formula  symmetry  system  functional  remark  result  lab value
CdGa$_{2}$Se$_{4}$ (cadmium gallium selenide)  P$\bar{4}$2m, No. 111  on the lattice of MgGa2Se4  DFT-HSE06  -  theoretical energy band gap 2.0 eV  unstrained CdGa2Se4 (I-4): band gap = 2.43 eV (single crystal, photoelectric measurements)
V$_{4}$N$_{2}$AsSb  P$\bar{6}$m2, No. 187  -  DFT-PBEsol  -  lowest q = 0 optical phonon frequency ν$_{opt}$ (minus sign if imaginary) 87.60 cm-1; phonon-induced electrical resistivity parallel to the basal plane at 300 K 68.77 μΩ-cm; c-axis electron-phonon resistivity at 300 K 66.19 μΩ-cm; EPC constant λ 0.829; electronic mean free path ℓ at 300 K 1.776 nm  -
SrSnS$_{2}$  Pm, No. 6  -  MS1  -  ΔH$_{f}$ -1.4 eV/atom  -
Heusler TiCo$_{2}$Al  -  -  DFT (LDA)  -  total magnetic moment per atom 0.1 Bohr magnetons per atom  saturation moment per atom = 0.175 μB (L2_1)
TaAu$_{2}$  P6$_{3}$/mmc, No. 194  -  DFT-HSE06  without LO-TO splitting  highest optical phonon frequency at Γ 170 cm-1  -
Li$_{6}$SbAs  P$\bar{3}$m1, No. 164  2 + 2 superlattice  DFT-PBEsol  -  bulk modulus 33 GPa  -
SrPb$_{2}$O$_{2}$I$_{2}$  C2/m, No. 12  -  rVV10  without LO-TO splitting  highest optical phonon frequency at Γ 395 cm-1  -
3C-silicon carbide  -  -  AK13  -  orientationally averaged electronic relative permittivity ε$_{r}$,∞ 6.386; long-wavelength refractive index n$_{∞}$ averaged over polarisation directions 2.527; birefringence n$_{∥}$ − n$_{⊥}$ relative to the optic axis 0.000  electronic permittivity = 6.52 (3C, index squared extrapolated to zero photon energy, refractive index extrapolation), refractive index = 2.64 (β (zincblende)); SiC (phase not stated): size of the birefringence = 0.043 (visible)
CaPdAgZn  R3m, No. 160  -  PET-MAD-S 1.6 (machine-learned potential)  -  atomic volume 21 Å³/atom  -
Zr$_{2}$BTe  R$\bar{3}$m, No. 166  -  PET-OMat-S (machine-learned potential)  -  ΔH$_{f}$ -0.8 eV/atom  -
MgCu$_{2}$SiSe$_{4}$  Pmn2$_{1}$, No. 31  +2.25% shear strain between [010] and [100]  DFT-PBEsol  without LO-TO splitting  highest optical phonon frequency at Γ 410 cm-1  -
V$_{4}$AlC$_{2}$P  P$\bar{6}$m2, No. 187  -  DFT-PBEsol  -  bulk modulus 205 GPa  -
wurtzite ZnTe  P63mc  -2.4% biaxial strain in the (10-10) plane  DFT-HSE06  -  theoretical smallest valence-to-conduction band gap at the same k-point 2.220 eV  ZnTe (P63mc): band gap = 2.3 eV (nanostructure, micro-photoluminescence of single nanowires at room temperature)
MgZn$_{2}$O$_{3}$  I$\bar{4}$m2, No. 119  -2.25% biaxial strain in the (110) plane  DFT-PBEsol  -  atomic volume 12 Å³/atom  -
MgZnTe$_{2}$  P$\bar{4}$m2, No. 115  -  DFT-HSE06  -  theoretical energy band gap 2.6 eV  -
Sr$_{4}$H$_{5}$F$_{3}$  P$\bar{4}$3m, No. 215  -  GLLB-SC  -  directional harmonic mean hole mass ⟨1/m$_{h}$*⟩⁻¹ 1.592 m0  -